DFT results

With r2SCAN, we obtain for sulvanite Cu3NbSe4 (space group P-43m) an electronic permittivity of 7.19. With r2SCAN, we obtain for low-cristobalite GaO4P an electronic permittivity of 2.54. As measured, GaO4P (P3121) has an electronic permittivity of 2.57 (optical).